Computed values

According to DFT-HSE06, BiTeF in No. 186 ((0001) biaxial strain, ε = -2%) has a calculated smallest valence-to-conduction band gap at the same k-point of 2.237 eV, an E_strained − E_unstrained of 6.040 meV per atom and an avg. in-plane stress (+ = tension) of -1.694 GPa.
As measured, TeO2 (alpha-TeO2 (paratellurite), P41212) has a smallest direct gap of 3.79 eV (powder, diffuse reflectance spectroscopy). At the DFT (LDA) level, TeO2 in C2 shows a calculated smallest valence-to-conduction band gap at the same k-point of 2.630 eV.
According to r2SCAN0, Be₄ZnSe₅ in No. 119 has a calculated smallest valence-to-conduction band gap at the same k-point of 4.522 eV.
According to DFT-HSE06, RbK₂NaBr₄ in No. 10 (+3% biaxial strain in (001), no Poisson relaxation) has a calculated smallest valence-to-conduction band gap at the same k-point of 5.141 eV.
According to DFT-HSE06, PbZn₄S₃Se₂ in No. 12 has a calculated smallest valence-to-conduction band gap at the same k-point of 1.225 eV.
Experiment gives SrCuSeF (P4/nmm) an optical gap of 2.8 eV (at an unstated temperature, by optical transmission, on a film). According to HISS, SrCuSeF in P4/nmm has a calculated smallest valence-to-conduction band gap at the same k-point of 2.954 eV.
At the WC level, wurtzite MgS (initialized in the wurtzite phase) shows a calculated smallest valence-to-conduction band gap at the same k-point of 3.204 eV.
According to HSEsol, Cd₅Be₃Se₄Te₄ in No. 160 has a calculated smallest valence-to-conduction band gap at the same k-point of 0.951 eV.
According to DFT (LDA), Cd₂Zn₃S₃Se₂ in No. 44 ((010) biaxial strain, ε = +2%) has a calculated smallest valence-to-conduction band gap at the same k-point of 0.869 eV.
At the DFT-HSE06 level, CdSbO₂Cl in No. 11 shows a calculated smallest valence-to-conduction band gap at the same k-point of 3.594 eV.
At the HSEsol level, AlBN₂ in No. 6 ((100) biaxial strain, ε = -1.5%) shows a calculated smallest valence-to-conduction band gap at the same k-point of 4.312 eV.
At the HISS+SOC level, SrNiSeO₆ in No. 149 (cell parameters taken from SrNiTeO₆) shows a calculated smallest valence-to-conduction band gap at the same k-point of 3.673 eV.
According to r2SCAN50, W₂SnS₃Se₃ in No. 8 (+1.6% biaxial strain in (001), no Poisson relaxation) has a calculated smallest valence-to-conduction band gap at the same k-point of 2.517 eV.
According to DFT-HSE06, BaSrMgMoO₆ in No. 216 (pressure: 20 GPa) has a calculated smallest valence-to-conduction band gap at the same k-point of 3.666 eV.
According to DFT-PBEsol, InAl₅P₆ in No. 21 has a calculated smallest valence-to-conduction band gap at the same k-point of 1.531 eV.
At the DFT-HSE06 level, Ga4P3Sb in P-43m shows a calculated smallest valence-to-conduction band gap at the same k-point of 1.103 eV.
At the GW (G0W0@HSE06) level, ZnAl₂SiO₆ in No. 146 shows a calculated smallest valence-to-conduction band gap at the same k-point of 8.118 eV.
At the DFT-HSE06 level, AgScS₂ in No. 115 shows a calculated smallest valence-to-conduction band gap at the same k-point of 3.457 eV and a direction-averaged hole mass m_h (harmonic mean) of 1.086 m0.
At the DFT-HSE06 level, Sc3AlN4 in Cmmm (-1% biaxial strain in the (001) plane) shows a calculated smallest valence-to-conduction band gap at the same k-point of 1.236 eV.
At the DFT-HSE06 level, RbBrF2 in R-3m (-0.75% biaxial strain in the (0001) plane) shows a calculated smallest valence-to-conduction band gap at the same k-point of 4.664 eV, an E_strained − E_unstrained of 0.160 meV per atom and an avg. in-plane stress (+ = tension) of -0.127 GPa.
At the DFT-HSE06 level, Lu₂Se₃ in No. 12 shows a calculated smallest valence-to-conduction band gap at the same k-point of 2.617 eV.
According to HSE03+SOC, Cu₂CdGeSeTe₃ in No. 8 ((001) biaxial strain, ε = -1.5%) has a calculated smallest valence-to-conduction band gap at the same k-point of 0.381 eV.
According to DFT (LDA), Si2N2O in Cmc21 (-1.6% biaxial strain in the (100) plane) has a calculated smallest valence-to-conduction band gap at the same k-point of 5.127 eV.
According to DFT-HSE06, AlB₃P₂Sb₂ in No. 35 (remark: doubtful) has a calculated smallest valence-to-conduction band gap at the same k-point of 0.373 eV.